First-principles data

Compound  Space group  Case  measured  Theory  Remark  Result
HfTiO4  I41md  -  -  PBEsol0  doubtful: it includes the strain energy of another functional's geometry  energy of mixing ΔE_mix (reference states: TiO₂ and HfO₂, both in space group P42/mnm) 24.87 meV/atom
khatyrkite (Al₂Cu)  -  -  -  DFT-PBE  -  density of states within about 0.2 eV of the Fermi energy 0.338 states/eV per atom
hexagonal Zr₃MoN₄  #187  (112̄0)-oriented surface, thickness t = 6.2 Å  -  DFT-PBE  -  surface energy per unit area 1.8 J m-2
LaCoSi  P4/nmm  (100) surface, 10.0 Å film  -  optB86b-vdW  -  calculated VBM–CBM gap 0.0 eV
orthorhombic Hf₂TiC₃  #71  -  -  SevenNet-l3i5 (machine-learned potential)  -  V/N 12 Å3/atom
PtCuAl3  P-3m1  Co substituting for Al (next to 6 Al, 1 Cu and 4 Pt), 1 in 18  -  PET-OMat-S (machine-learned potential)  -  energy of substitution 1.5 eV
rhombohedral MgNiO₂  #166  (112̄0)-oriented surface, thickness t = 9.0 Å  -  DFT (LDA)  -  maximum local spin moment 1.498 μ_B
tetragonal PVO₄  #82  (100)-oriented surface, thickness t = 10.5 Å  -  WC  -  electron affinity (EA) 6.1 eV
orthorhombic InAlN₂  #31  (100)-oriented surface, thickness t = 4.9 Å  -  DFT (LDA)  -  ionization energy 5.5 eV
orthorhombic Sc₂InN₃  #71  (001)-oriented surface, thickness t = 9.7 Å  -  PET-OMAD-S (machine-learned potential)  -  surface energy per unit area 2.7 J m-2
L10 MnGa  P4/mmm  (110) surface, 9.6 Å film  -  PBE+rVV10L  -  workfunction 4.6 eV
trigonal Sn₃SSe₅  #157  -  Sn3SSe5 (alloy, P-3m1): optical gap = 1.41 eV (300 K, piezoreflectance)  PBE0@PBE  -  calculated VBM–CBM gap 2.1 eV
orthorhombic Hf₃Zr₂N₅  #71  carbon substituting for nitrogen (site 3 of 3), doped with 10% carbon  -  DFT-PBEsol  -  unit cell dimension a 3.202 Å; length of lattice vector b 4.530 Å; c 16.01 Å; ⟨d⟩ from the doped site to its 6 NNs 2.253 Å; ΔV_atom/V_atom 0.828 %
tetragonal CoCuAl₂  #123  neutral copper-on-aluminum antisite, 32-site supercell  -  DFT-PBE  -  density of states within about 0.4 eV of the Fermi energy 0.419 states/eV per atom; spin polarisation near the Fermi level 2.15 %; total spin magnetic moment of the cell 3.611 μ_B; maximum local spin moment 0.507 μ_B
orthorhombic CoWP  #62  -  -  DFT-PBEsol  doubtful: it includes the strain energy of another functional's geometry  formation energy per atom -0.5 eV atom⁻¹
zinc-blende gallium arsenide  -  (110)-oriented surface, thickness t = 12.1 Å  bulk GaAs (F-43m): band gap = 1.5 eV (0 K)  PBEsol+D3(BJ)  -  calculated VBM–CBM gap 0.9 eV